Calculated properties

## (001)-oriented CaSiSr surface in Pnma, No. 62, top layer Sr, then Si, from the bulk band edges
r2SCAN results
ionisation energy: 2.49 eV

## (10-10)-oriented BaMgNa2O8P2 surface in P-3, No. 147, top layer a half-occupied layer of BaMg, then O, from the bulk band edges
r2SCAN results
ionisation energy: 5.07 eV

## YAlGeO5 in Pbam, (100) surface, ending in half a plane of Al2O2 over 2 O, from the bulk band edges
r2SCAN results
ionisation energy: 6.51 eV

## rutile (titanium dioxide), (110) slab, top layer O, then Ti2O2, from the bulk band edges
r2SCAN results
ionisation energy: 7.54 eV
measured: ionisation energy = 8 eV ((110) face)

## (101)-oriented Al2O6Se surface in Pnnm, No. 58, top layer O, then AlO, from the bulk band edges
r2SCAN results
ionisation energy: 7.95 eV

## (20-1)-oriented Br6Rb2W surface in C2/m, No. 12, top layer RbBr3, then W, from the bulk band edges
r²SCAN+U+rVV10 results
ionisation energy: 6.07 eV

## (001)-oriented AsTeY surface in Pnma, No. 62, top layer Y, then Te, from the bulk band edges
HSE06 results
ionisation energy: 4.47 eV

## MgNi2O3 in Immm, (101) surface, ending in NiO over MgO, from the bulk band edges
r²SCAN+U results
ionisation energy: 5.58 eV

## PrHo3S6 in P21/m, (001) surface, ending in S over HoS, from the bulk band edges
HSE06 results
remark: 4f levels left out
ionisation energy: 5.60 eV

## Sr2Cu3O4Cl2 in I4/mmm, (103) surface, ending in half a plane of Cu over O2Cl, from the bulk band edges
r2SCAN results
ionisation energy: 4.26 eV

## (10-11)-oriented A-type dysprosium oxide surface, top layer a half-occupied layer of O, then Dy, from the bulk band edges
r2SCAN results
remark: 4f levels left out
ionisation energy: 6.23 eV

## Ba2CoB6O12 in R-3, (01-15) surface, ending in O over O and O, from the bulk band edges
r²SCAN+U results
ionisation energy: 5.71 eV